Computed values

r2SCAN meta-GGA gives Sc2Rh4GaSn (R-3m) a C_abs/V of a small sphere in water (400–700 nm) of 13 μm²/μm³ and a C_abs/V of a small sphere in water (700–1350 nm) of 4.7 μm²/μm³.
r2SCAN meta-GGA predicts that FeAgSn4 (I4/mcm) has a Fe 3d electron count per atom (filled states) of 6.8, a mean energy of the filled iron 3d states measured from the Fermi level of -2.40 eV, an Ag 4d electron count per atom (filled states) of 9.8, a mean energy of the filled silver 4d states measured from the Fermi level of -5.34 eV, a Sn 5s electron count per atom (filled states) of 1.6 and a mean energy of the filled tin 5s states measured from the Fermi level of -7.05 eV.
r2SCAN + spin-orbit coupling gives half-Heusler GdPtSb a m_orb(Gd) for M ∥ [1 −1 1] of 0.002 μ_B, a m_orb(Pt) for M ∥ [1 −1 1] of 0.015 μ_B, a m_orb(Gd) for M ∥ [110] of 0.004 μ_B and a m_orb(Pt) for M ∥ [110] of 0.003 μ_B.
r2SCAN meta-GGA gives SnTaF7 (P2_1/m) a mh* (DOS) of 11 m_0, a hole effective density of states (Nv) at 300 K of 9.5e+20 cm^-3 and a ΔE(VB1–VB2) of 0.00 eV.
r2SCAN meta-GGA predicts that VFe4Sn (F-43m) has a density of states at the Fermi level with spin-orbit coupling of 0.52 per eV per atom.
r2SCAN meta-GGA predicts that ScMgRh2Ga2 (P-3m1) has a Sc 3d electron count per atom (filled states) of 1.9, a mean energy of the filled scandium 3d states measured from the Fermi level of -2.16 eV, a Rh 4d electron count per atom (filled states) of 8.5, a mean energy of the filled rhodium 4d states measured from the Fermi level of -2.68 eV, a Ga 4s electron count per atom (filled states) of 1.3 and a mean energy of the filled gallium 4s states measured from the Fermi level of -7.13 eV.
Measurements on CuF2 (P21/c) find an ordered moment of 0.75 μB (for Cu, at 1.9 K, by neutron diffraction, on a powder). HSE06 hybrid DFT predicts that CuF2 (Pbca) has a maximum magnitude of the atomic-sphere moment μ(Cu) of 0.82 μ_B.
r2SCAN+rVV10 predicts that Tl5GaCl8 (F-43m) has an average Bader charge of Tl of 0.73 e, an average Bader charge of Ga of 1.66 e and an average Bader charge of Cl of -0.66 e.
r2SCAN+U predicts that NiAsO3 (P1) has a 11 component of the elastic stiffness tensor in Voigt notation of 180 GPa, a 12 component of the elastic stiffness tensor in Voigt notation of 76.3 GPa, a 13 component of the elastic stiffness tensor in Voigt notation of 100 GPa, a 22 component of the elastic stiffness tensor in Voigt notation of 136 GPa, a 23 component of the elastic stiffness tensor in Voigt notation of 61.5 GPa and a 33 component of the elastic stiffness tensor in Voigt notation of 193 GPa.
r2SCAN meta-GGA predicts that La2InGa2 (P4/mbm) has a magnitude of the In quadrupole coupling constant of 115 MHz, a highest NQR transition frequency for In of 19.2 MHz, a Ga-site Vzz of -8.14 ×10²¹ V/m², an electric field gradient asymmetry η at the gallium nucleus of 0.80, a magnitude of the Ga quadrupole coupling constant of 33.7 MHz and a highest NQR transition frequency for Ga of 18.5 MHz.
r2SCAN+rVV10 gives BaSnAs (P4/nmm) a ρλ along the worst axis of 59.9 ×10⁻¹⁶ Ω m².
r2SCAN meta-GGA predicts that BaPd3P2 (C2/m) has a reflectivity at 450 nm of 35 %, a reflectivity at 550 nm of 47 %, a reflectivity at 633 nm of 54 % and a reflectivity at 650 nm of 54 %.
r2SCAN meta-GGA predicts that FrCOF3 (P2_1/c) has a magnitude of the O quadrupole coupling constant of 7.26 MHz and a highest NQR transition frequency for O of 2.18 MHz.
r2SCAN meta-GGA predicts that Hf2TiInN (P4/mmm) has an atomic volume of 16.7 Å³/atom.
r2SCAN meta-GGA predicts that Ti3AsN2 (P63/mmc) has a nearest-neighbour Ti–N distance of 2.09 Å and a nearest-neighbour Ti–As distance of 2.60 Å.
r2SCAN meta-GGA predicts that Au2Sn (Pnma) has a reflectivity at 450 nm of 75 %, a reflectivity at 550 nm of 78 %, a reflectivity at 633 nm of 78 % and a reflectivity at 650 nm of 78 %.
r2SCAN meta-GGA gives ScRuPtAl (F-43m) an ε′(633 nm) of -2.9 and an imaginary part of the dielectric constant at a wavelength of 633 nm of 16.
r2SCAN meta-GGA predicts that La2Pt4Zn3Al (P-4m2) has a nearest-neighbour Pt–Zn distance of 2.53 Å, a nearest-neighbour Pt–Al distance of 2.55 Å and a nearest-neighbour La–Zn distance of 3.23 Å.
r2SCAN+U+rVV10 shifted to the HSE06 gap predicts that RbHgV2Br8 (C2/m) has a refractive index n for 589 nm light polarised nearly perpendicular to (010) of 1.81, a n (λ = 589 nm, E nearly ⊥ bc) of 1.81 and a principal refractive index at 589 nm (axis inclined 5° to c) of 2.02.
r2SCAN meta-GGA predicts that SrAu5Si2Bi (P4/mmm) has an intraband plasma frequency of 4.74 eV, an RMS Fermi velocity of 7.75 ×10⁵ m/s, a ρ0 × λ of 17.5 ×10⁻¹⁶ Ω m², a smallest principal plasma frequency of 3.94 eV, a maximum plasma frequency of 5.10 eV and a product of resistivity and electron mean free path along the most favourable axis of 15.2 ×10⁻¹⁶ Ω m².
r2SCAN meta-GGA predicts that ZrTi2Sb (Cmcm) has a Sb 5p electron count per atom (filled states) of 3.7 and a mean energy of the filled antimony 5p states measured from the Fermi level of -3.94 eV.
r2SCAN meta-GGA predicts that V6MoGe2 (C2/m) has a shear modulus G of 88.2 GPa, a Young's modulus of 231 GPa, a Poisson's ratio of 0.31, a ρ of 7.39 g/cm3, a bulk modulus under hydrostatic loading of 201 GPa and a universal anisotropy of 0.15.
r2SCAN meta-GGA predicts that MnRu5Si4 (P4/mmm) has a nearest-neighbour Ru–Si distance of 2.45 Å and a nearest-neighbour Mn–Ru distance of 2.65 Å.
r2SCAN meta-GGA gives Sc2Zr3TaN6 (C2/m) an intraband plasma frequency of 5.76 eV, an RMS Fermi velocity of 7.49 ×10⁵ m/s, a ρ0 × λ of 11.7 ×10⁻¹⁶ Ω m², a smallest principal plasma frequency of 4.93 eV, a maximum plasma frequency of 6.56 eV and a product of resistivity and electron mean free path along the most favourable axis of 9.23 ×10⁻¹⁶ Ω m².
r2SCAN meta-GGA predicts that LaMgNi2 (P63/mmc) has a reflectivity at 450 nm of 51 %, a reflectivity at 550 nm of 57 %, a reflectivity at 633 nm of 57 % and a reflectivity at 650 nm of 57 %.
r2SCAN+rVV10 gives C4H8N2O5 (Pnma) a convex hull distance ΔE_hull of 88 meV atom⁻¹, an E_coh per atom of 4.61 eV/atom and a ρ of 1.71 g/cm3.
r2SCAN+U predicts that NiGeTeO6 (P-31c) has a magnitude of the O quadrupole coupling constant of 7.65 MHz and a highest NQR transition frequency for O of 2.17 MHz.
r2SCAN meta-GGA predicts that Li3VO4 (lithium orthovanadate) (Pnma) has a K/G of 1.98, a longitudinal speed of sound of 6.54 km s⁻¹, a transverse wave speed cT of 3.59 km s⁻¹, a mean sound speed of 4.00 km s⁻¹, a ΘD of 540 K and a minimum lattice contribution to the thermal conductivity of 1.6 W m-1 K-1.
r2SCAN+rVV10 gives SnGe2Te4 (C2/m) a nearest-neighbour Ge–Te distance of 2.82 Å and a nearest-neighbour Sn–Te distance of 3.01 Å.
r2SCAN meta-GGA gives Ca3Au4Zn2 (C2/m) a CIELAB lightness of 81, a CIELAB red-green coordinate a* of 2, a b* (CIELAB color) of -1 and a C*ab of 3.
HSE06 hybrid DFT predicts that CeAs (Fm-3m) has a calculated band-gap energy of 0.00 eV.
r2SCAN meta-GGA gives Pd5Ag4Zn (P4/mmm) a CIELAB lightness of 79, a CIELAB red-green coordinate a* of 0.00, a b* (CIELAB color) of 4 and a C*ab of 4.